DFT results

## TiNb3Li4 intermetallic (Im-3m, No. 229), -2% biaxial strain in the (111) plane
DFT-PBEsol results
volume: 14 Å³ per atom

## TaAl2 (P6222), at 16 GPa
EAM (force field) results
volume: 16 Å³ per atom

## SnSi5C6 (P3m1, No. 156)
MACE-MPA-0 (machine-learned potential) results
volume: 11 Å³ per atom

## BaIn4 (I4/mmm)
PET-OMat-S (machine-learned potential) results
volume: 31 Å³ per atom

## Na2ZrWS4 (P-6m2), +0.5% biaxial strain in the (11-20) plane
DFT-PBE results
volume: 19 Å³ per atom

## MgIn2SiO6 (P-6m2, No. 187)
DFT-PBE results
volume: 12 Å³ per atom

## KPb2Br5 (I4/mcm)
DFT-PBEsol results
volume: 31 Å³ per atom

## strontium cobalt molybdenum oxide Sr2CoMoO6 (Fm-3m, No. 225)
PET-OMat-S (machine-learned potential) results
volume: 13 Å³ per atom

## Li8MgMn3Ni4 intermetallic (P-43m, No. 215)
DFT-PBE results
volume: 13 Å³ per atom

## NaYBi intermetallic (I4/mmm, No. 139), -1.5% biaxial strain in the (001) plane
MACE-MPA-0 (machine-learned potential) results
volume: 28 Å³ per atom

## magnesium vanadium osmium carbide MgVOs2C4 (P4mm, No. 99)
DFT-PBE results
volume: 12 Å³ per atom

## titanium tin sulfide TiSnS4 (P3m1, No. 156), -1% biaxial strain in the (0001) plane
PBE+D3(BJ) results
volume: 20 Å³ per atom

## barium tantalum hafnium oxide Ba2TaHfO6 (P4/mmm, No. 123)
MACE-MPA-0 (machine-learned potential) results
volume: 15 Å³ per atom

## cubic PbZrO3 (Pm-3m), at 4 GPa
PET-OMat-S (machine-learned potential) results
volume: 14 Å³ per atom
lab value: PbZrO3 (Pbam) at ambient pressure: volume = 14.25 Å³/atom (300 K, diffraction)

## cubic double perovskite Sr2ZnMoO6, -2% biaxial strain in the (110) plane
PET-MAD-S 1.6 (machine-learned potential) results
volume: 12 Å³ per atom
lab value: unstrained Sr2ZnMoO6 (I4/m): volume = 12.46 Å³/atom (diffraction)

## cerium hafnium oxide Ce2HfO6 (I4/mmm, No. 139)
MACE-MPA-0 (machine-learned potential) results
volume: 13 Å³ per atom

## Ta3NbO10 (Amm2)
SevenNet-l3i5 (machine-learned potential) results
volume: 18 Å³ per atom

## gallium antimonide GaSb
DFT (LDA) results
volume: 28 Å³ per atom

## iron cobalt zinc silicide FeCoZnSi (F-43m, No. 216), at 3 GPa
SCAN results
volume: 12 Å³ per atom

## gallium indium nitride GaInN2 (C2/m, No. 12)
SevenNet-0 (machine-learned potential) results
volume: 12 Å³ per atom

## hafnium tungsten oxide HfWO5 (I4mm, No. 107)
DFT-PBEsol results
volume: 19 Å³ per atom

## CuGaS2 (Fdd2)
DFT-PBEsol results
volume: 18 Å³ per atom
lab value: CuGaS2 (I-42d): volume = 18.72 Å³/atom (diffraction)

## 3R-MoS2 (R3m)
PBE+D3(BJ) results
volume: 17 Å³ per atom
lab value: volume = 17.61 Å³/atom (diffraction)

## platinum palladium silicide PtPdSi2 (Pmc21, No. 26), +1% uniaxial strain along [001]
rev-vdW-DF2 results
volume: 15 Å³ per atom

## high quartz (SiO2), -3.6% uniaxial strain along [1-100]
DFT-PBEsol results
volume: 14 Å³ per atom
lab value: unstrained SiO2 (P6222): volume = 13.23 Å³/atom (diffraction)

## Na3PSe3 (P213)
PET-OMAD-S (machine-learned potential) results
volume: 24 Å³ per atom

## In2PAs (P-4m2, No. 115), -0.8% biaxial strain in the (110) plane
DFT (LDA) results
volume: 26 Å³ per atom

## thallium aluminum arsenide TlAlAs2 (P4/mmm, No. 123), at 1.5 GPa
revPBE results
volume: 23 Å³ per atom

## magnesium titanium oxide MgTiO3 (P4mm, No. 99)
SCAN results
volume: 12 Å³ per atom
lab value: MgTiO3 (R-3): volume = 10.25 Å³/atom (diffraction)

## chalcopyrite ZnSnAs2
DFT-r2SCAN results
volume: 25 Å³ per atom
lab value: volume = 25.04 Å³/atom (diffraction)

## HfTiN2 (P3m1), +0.5% uniaxial strain along [1-100]
DFT-PBEsol results
volume: 10 Å³ per atom

## CdZnS2 (P-4m2)
LDA+U results
volume: 21 Å³ per atom